First-principles data

Q: What does DFT (PBE) give for Tm3Mg (space group Fm-3m) (remark: 4f moments left out)?
A: The net magnetic moment is 0.0 μB per atom.

Task: estimate the DFT (PBE) result for La5Os4Cu4Br2 (space group P-3m1).
Answer: net magnetic moment 0.0 μB per atom

Q: What does r2SCAN meta-GGA give for Sr<sub>2</sub>MnO<sub>2</sub>Cl<sub>2</sub> (space group I4/mmm, No. 139)?
A: The net magnetic moment is 0.0 μB per atom.

Q: What does r2SCAN meta-GGA give for cubic Cs<sub>2</sub>AgSbBr<sub>6</sub>?
A: The net magnetic moment is 0.0 μB per atom.

Task: estimate the r2SCAN meta-GGA result for BeTe (space group P4/nmm).
Answer: net magnetic moment 0.0 μB per atom

Q: What does r2SCAN meta-GGA give for CaPbTi2O6 (space group R3)?
A: The net magnetic moment is 0.0 μB per atom.

Task: estimate the vdW-DF3-opt2 result for RhSeCl (space group P3m1, No. 156).
Answer: net magnetic moment 0.0 μB per atom

Task: estimate the r2SCAN+rVV10 result for BiBeCl5 (space group P-1).
Answer: net magnetic moment 0.0 μB per atom

Task: estimate the r2SCAN meta-GGA result for CuMo<sub>2</sub>Cl<sub>7</sub> (space group P-1, No. 2).
Answer: net magnetic moment 0.0 μB per atom

Task: estimate the r2SCAN meta-GGA result for TlRa2SbO6 (space group Fm-3m).
Answer: net magnetic moment 0.0 μB per atom

Task: estimate the r2SCAN meta-GGA result for TiPdSi (space group P-62m, No. 189).
Answer: net magnetic moment 0.0 μB per atom

Task: estimate the HSE06 hybrid DFT result for Na2MgSe2 (space group C2/m).
Answer: net magnetic moment 0.0 μB per atom

Q: What does r2SCAN meta-GGA give for SmPaO4 (space group I41/amd) (remark: 4f moments left out)?
A: The net magnetic moment is 0.0 μB per atom.

Q: What does DFT (PBE) give for β-NaFeO<sub>2</sub>?
A: The net magnetic moment is 0.0 μB per atom.
Experimentally, NaFeO2 (R-3m) has a saturation moment per atom of 1.25 μB (in a saturating field, pulsed-field magnetization to 25 T).

Q: What does r2SCAN+rVV10 give for Cs3CuO3 (space group Cmcm)?
A: The net magnetic moment is 0.0 μB per atom.

Q: What does DFT (PBE) give for YPt<sub>2</sub>Ga (space group Pnma, No. 62)?
A: The net magnetic moment is 0.0 μB per atom.

Task: estimate the r2SCAN+rVV10 result for antiperovskite Ca<sub>3</sub>SbN.
Answer: net magnetic moment 0.0 μB per atom

Q: What does r2SCAN+U+rVV10 give for Fe3OCl6 (space group Amm2) (remark: the magnetic order is undecided)?
A: The net magnetic moment is 0.4 μB per atom.

Q: What does r2SCAN+rVV10 give for Cs<sub>3</sub>Au<sub>3</sub>P<sub>2</sub> (space group Cmce, No. 64)?
A: The net magnetic moment is 0.0 μB per atom.

Task: estimate the r2SCAN+rVV10 result for β-Na<sub>2</sub>S<sub>2</sub>.
Answer: net magnetic moment 0.0 μB per atom

Q: What does r2SCAN meta-GGA give for GdTe (space group P-6m2, No. 187)?
A: The net magnetic moment is 4.0 μB per atom.

Task: estimate the r2SCAN+D4 result for P<sub>4</sub>O<sub>7</sub> (space group P-1, No. 2).
Answer: net magnetic moment 0.0 μB per atom

Q: What does r2SCAN+U give for La<sub>4</sub>Ni<sub>4</sub>O<sub>11</sub> (space group C2/c, No. 15)?
A: The net magnetic moment is 0.2 μB per atom.

Task: estimate the r2SCAN+U result for Rb<sub>2</sub>FeAuF<sub>6</sub> (space group Fm-3m, No. 225).
Answer: net magnetic moment 0.0 μB per atom

Task: estimate the r2SCAN meta-GGA result for NaMgNbO<sub>4</sub> (space group C2, No. 5).
Answer: net magnetic moment 0.0 μB per atom

Task: estimate the DFT (PBE) result for LuScPt<sub>2</sub> (space group Cmcm, No. 63).
Answer: net magnetic moment 0.0 μB per atom

Q: What does r2SCAN+U give for CoO<sub>2</sub> (space group P-4m2, No. 115)?
A: The net magnetic moment is 0.0 μB per atom.

Q: What does r2SCAN meta-GGA give for Nb<sub>2</sub>Ir<sub>2</sub>GaAs (space group P-4m2, No. 115)?
A: The net magnetic moment is 0.0 μB per atom.

Q: What does r2SCAN meta-GGA give for TlIn3Te6 (space group Cm)?
A: The net magnetic moment is 0.0 μB per atom.

Task: estimate the r2SCAN+rVV10 result for RbSrCl3 (space group I4/mcm).
Answer: net magnetic moment 0.0 μB per atom

Task: estimate the r2SCAN+U result for FeSbO<sub>4</sub> (space group Pnc2, No. 30).
Answer: net magnetic moment 0.0 μB per atom

Q: What does r2SCAN meta-GGA give for MoF<sub>3</sub> (space group P4/mmm, No. 123)?
A: The net magnetic moment is 0.0 μB per atom.